First-principles data

formula, symmetry, system, experiment, functional, remark, result
Hf2Co3NiSi4, "P-4m2, No. 115", -, -, GGA-PBEsol, -, elastic constant C44 114.6 GPa; Poisson's ratio (Hill average) 0.275; longitudinal speed of sound in a polycrystal 6.116 km/s; transverse speed of sound in a polycrystal 3.405 km/s; elastic Debye temperature 479.5 K
Ir7Co, "Fm-3m, No. 225", -, -, HSE03, -, elastic constant C44 265.3 GPa; largest spin moment on one atom 2.421 μB; Poisson's ratio (Hill average) 0.239; longitudinal speed of sound in a polycrystal 5.530 km/s; transverse speed of sound in a polycrystal 3.239 km/s; elastic Debye temperature 444.8 K
HfAg, "P4/nmm, No. 129", -, -, SevenNet-l3i5 (machine-learned potential), -, elastic constant C44 56.94 GPa; Poisson's ratio (Hill average) 0.367; longitudinal speed of sound in a polycrystal 3.626 km/s; transverse speed of sound in a polycrystal 1.662 km/s; elastic Debye temperature 206.3 K
TaSiC2, P3m1, -, -, PET-MAD-S 1.6 (machine-learned potential), -, elastic constant C44 77.39 GPa; Poisson's ratio (Hill average) 0.297; longitudinal speed of sound in a polycrystal 6.526 km/s; transverse speed of sound in a polycrystal 3.505 km/s; elastic Debye temperature 505.4 K
RhCo6Pd, "P-6m2, No. 187", -, -, PET-OMat-S (machine-learned potential), -, elastic constant C44 76.93 GPa; Poisson's ratio (Hill average) 0.268; longitudinal speed of sound in a polycrystal 5.057 km/s; transverse speed of sound in a polycrystal 2.846 km/s; elastic Debye temperature 412.6 K
Li2MgHgN2, "R3m, No. 160", -, -, PET-OMat-S (machine-learned potential), -, elastic constant C44 70.30 GPa; Poisson's ratio (Hill average) 0.257; longitudinal speed of sound in a polycrystal 4.921 km/s; transverse speed of sound in a polycrystal 2.813 km/s; elastic Debye temperature 405.6 K
Zr4WC4, "I4/m, No. 87", -, -, PET-OMat-S (machine-learned potential), -, elastic constant C44 116.8 GPa; Poisson's ratio (Hill average) 0.217; longitudinal speed of sound in a polycrystal 6.776 km/s; transverse speed of sound in a polycrystal 4.076 km/s; elastic Debye temperature 561.7 K
SnGe2SSe2, "P3m1, No. 156", -, -, PET-MAD-S 1.6 (machine-learned potential), doubtful: it relaxed to a cell whose proportions differ from the given one's by over 8%, elastic constant C44 29.73 GPa; Poisson's ratio (Hill average) 0.234; longitudinal speed of sound in a polycrystal 3.154 km/s; transverse speed of sound in a polycrystal 1.858 km/s; elastic Debye temperature 210.9 K
CaGeSeO6, "P312, No. 149", -, -, SevenNet-l3i5 (machine-learned potential), -, elastic constant C44 40.77 GPa; Poisson's ratio (Hill average) 0.292; longitudinal speed of sound in a polycrystal 6.406 km/s; transverse speed of sound in a polycrystal 3.475 km/s; elastic Debye temperature 501.9 K
HfCr3C2N2, R-3m, -, -, r²SCAN, not the ground state; doubtful, elastic constant C44 147.6 GPa; Poisson's ratio (Hill average) 0.230; longitudinal speed of sound in a polycrystal 7.427 km/s; transverse speed of sound in a polycrystal 4.396 km/s; elastic Debye temperature 675.5 K
Mg3VNi4, "R-3m, No. 166", -, -, SevenNet-0 (machine-learned potential), -, elastic constant C44 15.04 GPa; Poisson's ratio (Hill average) 0.415; longitudinal speed of sound in a polycrystal 5.068 km/s; transverse speed of sound in a polycrystal 1.928 km/s; elastic Debye temperature 273.9 K
Zn4STe3, P3m1, -, -, Stillinger-Weber (force field), -, elastic constant C44 24.11 GPa; Poisson's ratio (Hill average) 0.329; longitudinal speed of sound in a polycrystal 4.590 km/s; transverse speed of sound in a polycrystal 2.318 km/s; elastic Debye temperature 260.7 K
Sc4CP2, "I4/mmm, No. 139", -, -, PET-OMat-S (machine-learned potential), -, elastic constant C44 35.85 GPa; Poisson's ratio (Hill average) 0.283; longitudinal speed of sound in a polycrystal 7.108 km/s; transverse speed of sound in a polycrystal 3.909 km/s; elastic Debye temperature 496.1 K
NbN, "I41md, No. 109", -, "NbN (hexagonal epsilon-NbN, P63/mmc): Poisson's ratio 0.272 (ceramic, 300 K, ultrasonic interferometry), longitudinal speed of sound 8.77 km/s (ceramic, 300 K, ultrasonic interferometry), transverse speed of sound 4.91 km/s (ceramic, 300 K, ultrasonic interferometry), Debye temperature 738 K (ceramic, 300 K, from elastic constants, ultrasonic interferometry)", SevenNet-l3i5 (machine-learned potential), -, elastic constant C44 109.3 GPa; Poisson's ratio (Hill average) 0.274; longitudinal speed of sound in a polycrystal 7.527 km/s; transverse speed of sound in a polycrystal 4.201 km/s; elastic Debye temperature 624.7 K
CuInSi2O6, "R3, No. 146", -, -, MACE-MPA-0 (machine-learned potential), -, elastic constant C44 36.26 GPa; Poisson's ratio (Hill average) 0.318; longitudinal speed of sound in a polycrystal 6.921 km/s; transverse speed of sound in a polycrystal 3.575 km/s; elastic Debye temperature 548.8 K
VMnPd6, "P4/mmm, No. 123", -, -, MACE-MPA-0 (machine-learned potential), -, elastic constant C44 100.2 GPa; Poisson's ratio (Hill average) 0.300; longitudinal speed of sound in a polycrystal 5.042 km/s; transverse speed of sound in a polycrystal 2.696 km/s; elastic Debye temperature 362.9 K
VRuFeIn, "F-43m, No. 216", on the lattice of TaRuFeIn, -, GGA-PBEsol, -, elastic constant C44 48.54 GPa; largest spin moment on one atom 0.000 μB; Poisson's ratio (Hill average) 0.337
Hf2CoIr2NiAl2, "P-4m2, No. 115", -, -, PET-OMat-S (machine-learned potential), -, elastic constant C44 76.99 GPa; Poisson's ratio (Hill average) 0.374; longitudinal speed of sound in a polycrystal 4.495 km/s; transverse speed of sound in a polycrystal 2.015 km/s; elastic Debye temperature 274.1 K
Sc4FePd2Zn, "R-3m, No. 166", -, -, PET-OMat-S (machine-learned potential), -, elastic constant C44 38.58 GPa; Poisson's ratio (Hill average) 0.312; longitudinal speed of sound in a polycrystal 4.858 km/s; transverse speed of sound in a polycrystal 2.539 km/s; elastic Debye temperature 325.0 K
NpCl3, "P63/m, No. 176", -, -, r²SCAN, -, elastic constant C44 29.96 GPa; largest spin moment on one atom 3.961 μB; Poisson's ratio (Hill average) 0.272; longitudinal speed of sound in a polycrystal 3.490 km/s; transverse speed of sound in a polycrystal 1.953 km/s; elastic Debye temperature 219.5 K
Co3Al2Si, "P-3m1, No. 164", -, -, PET-OMat-S (machine-learned potential), -, elastic constant C44 66.35 GPa; Poisson's ratio (Hill average) 0.321; longitudinal speed of sound in a polycrystal 6.727 km/s; transverse speed of sound in a polycrystal 3.457 km/s; elastic Debye temperature 514.5 K
Y3CoScS7, P63, -, -, SevenNet-0 (machine-learned potential), -, elastic constant C44 9.55 GPa; Poisson's ratio (Hill average) 0.396; longitudinal speed of sound in a polycrystal 4.392 km/s; transverse speed of sound in a polycrystal 1.824 km/s; elastic Debye temperature 222.1 K
Rh4IrPtAl6, "P4/mmm, No. 123", -, -, PET-OMat-S (machine-learned potential), -, elastic constant C44 103.2 GPa; Poisson's ratio (Hill average) 0.357; longitudinal speed of sound in a polycrystal 5.325 km/s; transverse speed of sound in a polycrystal 2.509 km/s; elastic Debye temperature 350.8 K
HfAgCuAl, "F-43m, No. 216", -, -, GGA-PBEsol, -, elastic constant C44 60.76 GPa; Poisson's ratio (Hill average) 0.381; longitudinal speed of sound in a polycrystal 4.387 km/s; transverse speed of sound in a polycrystal 1.925 km/s; elastic Debye temperature 257.2 K
KIn3P2Te2, P-4m2, -, -, SevenNet-l3i5 (machine-learned potential), doubtful: the cell is unstable against strain in DFT, elastic constant C44 1.96 GPa; Poisson's ratio (Hill average) 0.390
CdCrRh2, "P4/mmm, No. 123", -, -, PET-OMat-S (machine-learned potential), -, elastic constant C44 78.36 GPa; Poisson's ratio (Hill average) 0.321; longitudinal speed of sound in a polycrystal 4.079 km/s; transverse speed of sound in a polycrystal 2.093 km/s; elastic Debye temperature 283.2 K
CaF2-type NiSi2, -, -, -, r²SCAN, -, elastic constant C44 88.29 GPa; Poisson's ratio (Hill average) 0.338; longitudinal speed of sound in a polycrystal 7.020 km/s; transverse speed of sound in a polycrystal 3.471 km/s; elastic Debye temperature 493.3 K
VS, "I41md, No. 109", on the lattice of NbS, -, MACE-MPA-0 (machine-learned potential), -, elastic constant C44 29.55 GPa; Poisson's ratio (Hill average) 0.072; longitudinal speed of sound in a polycrystal 4.344 km/s; transverse speed of sound in a polycrystal 2.949 km/s; elastic Debye temperature 383.9 K
KSnS2, R-3m, -, -, PET-OMAD-S (machine-learned potential), -, elastic constant C44 25.41 GPa; Poisson's ratio (Hill average) 0.319; longitudinal speed of sound in a polycrystal 4.040 km/s; transverse speed of sound in a polycrystal 2.083 km/s; elastic Debye temperature 238.2 K
Sn7SSe5Te, "R3m, No. 160", -, -, PET-OMAD-S (machine-learned potential), -, elastic constant C44 43.96 GPa; Poisson's ratio (Hill average) 0.311; longitudinal speed of sound in a polycrystal 3.709 km/s; transverse speed of sound in a polycrystal 1.941 km/s; elastic Debye temperature 216.8 K
Ti6CoCu, I4/mmm, -, -, SevenNet-l3i5 (machine-learned potential), -, elastic constant C44 30.56 GPa; Poisson's ratio (Hill average) 0.401; longitudinal speed of sound in a polycrystal 5.234 km/s; transverse speed of sound in a polycrystal 2.131 km/s; elastic Debye temperature 287.9 K
Nb2Ru5, R-3m, -, -, PET-OMAD-S (machine-learned potential), -, elastic constant C44 39.53 GPa; Poisson's ratio (Hill average) 0.372; longitudinal speed of sound in a polycrystal 5.619 km/s; transverse speed of sound in a polycrystal 2.538 km/s; elastic Debye temperature 349.3 K